DFT results

| Compound | Symmetry | Theory | Result | lab value |
|---|---|---|---|---|
| (ClO$_{2}$)NbF$_{6}$ | Pmmn, no. 59 | HSE06 | computed E$_{g}$^dir 4.43 eV; computed E$_{g}$ (with SOC) 4.37 eV | - |
| KGeAsSe$_{3}$ | P2$_{1}$/m, no. 11 | r²SCAN+rVV10 | computed E$_{g}$^dir 0.96 eV | - |
| PdHBr4 | C2/c | HSE06 | computed E$_{g}$^dir 0.25 eV | - |
| Fr4RhO5 | I4 | HSE06 | computed E$_{g}$^dir 2.11 eV | - |
| CsInBrCl | R3m, no. 160 | r²SCAN+rVV10 | computed E$_{g}$^dir 3.06 eV | - |
| ZnCo2O4 | Fd-3m | HSE06 | computed E$_{g}$^dir 4.04 eV; computed E$_{g}$ (with SOC) 3.95 eV | ZnCo2O4 (Fd-3m): band gap 1.3 eV (film, x-ray photoemission and absorption with optical spectroscopy); ZnCo2O4 (Fd-3m): optical gap 2.26 eV (film, optical transmission) |
| sodium magnesium iron fluoride (Na$_{2}$MgFeF$_{7}$) | Imma, no. 74 | HSE06 | computed E$_{g}$^dir 5.39 eV | - |
| PbVSbO$_{6}$ | P312, no. 149 | HSE06 | computed E$_{g}$^dir 1.61 eV; computed E$_{g}$ (with SOC) 1.58 eV; computed E$_{g}$^dir (with SOC) 1.58 eV | - |
| C10H30N4NiO6 | P-1 | HSE06 | computed E$_{g}$^dir 5.14 eV | - |
| rubidium gold antimonide (Rb$_{3}$Au$_{3}$Sb$_{2}$) | R-3m, no. 166 | HSE06 | computed E$_{g}$^dir 1.70 eV; computed E$_{g}$ (with SOC) 1.46 eV; computed E$_{g}$^dir (with SOC) 1.64 eV | - |
| rubidium lithium plutonium chloride (RbLiPuCl$_{6}$) | P-31c, no. 163 | HSE06 | computed E$_{g}$^dir 2.91 eV | - |
| V3O2F6 | P-1 | r²SCAN+U | computed E$_{g}$^dir 0.83 eV | - |
| PbIBr$_{2}$ | C2/m, no. 12 | HSE06 | computed E$_{g}$^dir 2.65 eV; computed E$_{g}$ (with SOC) 2.36 eV; computed E$_{g}$^dir (with SOC) 2.39 eV | - |
| C8H14N2O7 | P-1 | r²SCAN+rVV10 | computed E$_{g}$^dir 4.68 eV | - |
| Na4NiRuO6 | No. 5 | HSE06 | computed E$_{g}$^dir 2.04 eV | - |
| strontium bismuth fluoride (Sr$_{5}$Bi$_{3}$F) | I4/mcm, no. 140 | r²SCAN+rVV10 | computed E$_{g}$^dir 0.49 eV; computed E$_{g}$ (with SOC) 0.00 eV | - |
| LaTe$_{2}$O$_{5}$Br | I4/mmm, no. 139 | HSE06 | computed E$_{g}$^dir 3.50 eV; computed E$_{g}$ (with SOC) 3.29 eV; computed E$_{g}$^dir (with SOC) 3.41 eV | - |
| Ag$_{3}$SbSe$_{3}$ | P2$_{1}$/c, no. 14 | HSE06 | computed E$_{g}$^dir 1.92 eV; computed E$_{g}$ (with SOC) 1.76 eV; computed E$_{g}$^dir (with SOC) 1.89 eV | - |
| cesium copper tin fluoride (Cs$_{2}$Cu$_{3}$SnF$_{12}$) | P2$_{1}$/c, no. 14 | HSE06 | computed E$_{g}$^dir 4.92 eV; computed E$_{g}$ (with SOC) 4.89 eV | - |
| La$_{4}$Ti$_{5}$Si$_{4}$O$_{22}$ | C2/m, no. 12 | HSE06 | computed E$_{g}$^dir 1.16 eV | - |
| AgHfTeO6 | C2/c | HSE06 | computed E$_{g}$^dir 2.02 eV; computed E$_{g}$ (with SOC) 1.93 eV | - |
| C$_{22}$H$_{34}$MnN$_{6}$O$_{12}$ | P-1, no. 2 | HSE06 | computed E$_{g}$^dir 2.72 eV | - |
| ordered Hg$_{0.2}$Cd$_{0.8}$S | R3m, no. 160 | HSE06 | computed E$_{g}$^dir 1.54 eV; computed E$_{g}$ (with SOC) 1.53 eV; computed E$_{g}$^dir (with SOC) 1.53 eV | - |
| (H$_{3}$O)Cl·H$_{2}$O | P2$_{1}$/c, no. 14 | HSE06 | computed E$_{g}$^dir 6.75 eV; computed E$_{g}$ (with SOC) 6.74 eV | - |
| Na2FeU2(C2O4)6·4H2O | #2 | r²SCAN+U | computed E$_{g}$^dir 1.78 eV; computed E$_{g}$ (with SOC) 1.22 eV | - |
| chromium uranium sulfide (CrUS$_{3}$) | Pnma, no. 62 | HSE06 | computed E$_{g}$^dir 0.39 eV | - |
| cesium gold selenide (CsAu$_{3}$Se$_{2}$) | P-3m1, no. 164 | HSE06 | computed E$_{g}$^dir 2.65 eV; computed E$_{g}$ (with SOC) 2.28 eV; computed E$_{g}$^dir (with SOC) 2.33 eV | - |
| Sr2AlNbO6 | Fm-3m | GW (G₀W₀@r²SCAN) | computed E$_{g}$^dir 5.10 eV; quasiparticle weight at the valence band maximum 0.77; spectral weight of the quasiparticle peak at the CBM 0.80; computed E$_{g}$ (with SOC) 5.07 eV; computed E$_{g}$^dir (with SOC) 5.07 eV | - |
| lithium yttrium plutonium telluride (Li$_{2}$YPuTe$_{4}$) | P2/m, no. 10 | HSE06 | computed E$_{g}$^dir 1.52 eV | - |
| wurtzite GaAs | P63mc | HSE06 | computed E$_{g}$^dir 1.35 eV; computed E$_{g}$ (with SOC) 1.23 eV; computed E$_{g}$^dir (with SOC) 1.23 eV | GaAs (ZnS type, F-43m): band gap 1.35 eV (298 K); GaAs (zincblende, F-43m): band gap 1.42 eV (300 K, spectroscopic ellipsometry) |
| potassium mercury fluoride (K$_{2}$HgF$_{4}$) | Fdd2, no. 43 | HSE06 | computed E$_{g}$^dir 4.60 eV; computed E$_{g}$ (with SOC) 4.25 eV; computed E$_{g}$^dir (with SOC) 4.51 eV | - |
| rhombohedral lanthanum aluminum oxide | - | HSE06 | computed E$_{g}$^dir 5.38 eV; computed E$_{g}$ (with SOC) 5.31 eV | band gap 5.6 eV (perovskite), band gap 5.6 eV (single crystal, optical measurement) |